First-principles data

formula; space group; case; observed; functional; remark; atomic volume [Å^3/atom]
Sc2Y; P6/mmm, no. 191; -; -; LDA; -; 25
CuSeO3; P-1, no. 2; under 2 GPa; CuSeO3 (P21/c) at ambient pressure: volume 13.36 Å³/atom (diffraction); r2SCAN+D3(BJ); not the ground state; 13
Cu3SbTe4; I-42m, no. 121; -; -; GGA-PBEsol; -; 27
BaSnF6; R-3m, no. 166; -; -; r²SCAN; -; 15
Zr2PbO2; I4/mmm, no. 139; -; -; MACE-MPA-0 (machine-learned potential); -; 16
MoO3; P-421m, no. 113; -; MoO3 (Pnma): volume 12.69 Å³/atom (diffraction); AM05; -; 14
Ta2Pd3Ag; P4mm, no. 99; -; -; LAK; -; 17
ordered AlAs0.2Sb0.8; R3m, no. 160; under 6 GPa; -; HSE; -; 26